DFT results

TlSeCl in #3 by r²SCAN+rVV10 => compression modulus 18 GPa
YCo₂B₂ in #139 by r²SCAN => ρ 6.45 g/cc, cohesive energy of the solid 5.72 eV/atom, electronic DOS g(EF) 0.30 per eV per atom
BiBr₃ in #14 by r²SCAN+rVV10 (remark: without LO-TO splitting) => highest phonon wavenumber at q = 0 (without LO–TO splitting) 186 1/cm
KNbSeBr₄ in #5 by HSE => calculated energy gap 2.41 eV
Nb2O4IBr in Pm by r²SCAN+rVV10 => atomic volume 18.3 A^3/atom
CaMgIn in #62 by r²SCAN => solar absorptivity of a planar surface 38 %, −Re(ε)/Im(ε) at a wavelength of 300 nm 0.53, reflectance at 300 nm 47 %, luminous transmittance in daylight (10 nm film) 27 %
Cs₂AgP in #63, temperature: 300 by Boltzmann equation in PET-MAD, on a structure that the potential relaxed and DFT didn't => wave-like tunneling fraction of κL at room temperature from the Boltzmann transport equation with a machine learning potential 12 %, four-phonon scattering rate normalized to the total rate for heat-carrying phonons at room temperature (BTE with MLP force constants) 19 %, phonon MFP at 50% of cumulative κL at room temperature from the Boltzmann transport equation with an MLIP 7.0 nm
Ta₂O₅ in #82 by HSE => calculated minimum direct energy gap 4.52 eV, ρ 7.67 g/cc [observed: Ta2O5 (Amm2): band gap 4.0 eV (powder, diffuse reflectance); Ta2O5 (rhombic): density 8.2 g/cm³]
MgVPt₂ in #123 by r²SCAN => solar absorptivity of a planar surface 37 %, −Re(ε)/Im(ε) at a wavelength of 633 nm 0.16, reflectance at 633 nm 60 %, luminous transmittance in daylight (10 nm film) 20 %
GaSCl in #31 by vdW-DF3-opt2 => ρ 3.24 g/cc
Li₂PtSi in #194 by r²SCAN => photon-energy span of the hyperbolic band 1.37 eV, chroma C* 3, lightness L* 82, red–green coordinate a* -3, b* -1, smallest principal plasma frequency ħω_p 4.14 eV
ScHfN2 in I41/amd by GGA-PBEsol => calculated energy gap 0.00 eV
CsYCdSe3 in Cmcm by r²SCAN+rVV10 => ρ 5.08 g/cc, energy relative to competing phases -7 meV per atom, cohesive energy of the solid 4.03 eV/atom [observed: density 5.114 g/cm³ (orthorhombic, 153 K, calculated from X-ray cell)]
ordered W₀.₅Mo₀.₅O₃ in #6 by r²SCAN+D4 => net spin moment 0.00 μ_B/atom
GeS2 in I-42d by DFT-LDA => absorption length at 30.4 nm (TDDFT) 145.5 nm, absorption length at 58.4 nm (TDDFT) 23.4 nm, TD-DFT reflectivity R at λ = 30.4 nm 0.18 %, TD-DFT reflectivity R at λ = 58.4 nm 7.6 %, absorption length ratio L_abs(30.4 nm)/L_abs(58.4 nm) 6.2
KCuS in #62 by r²SCAN => atomic volume 29.4 A^3/atom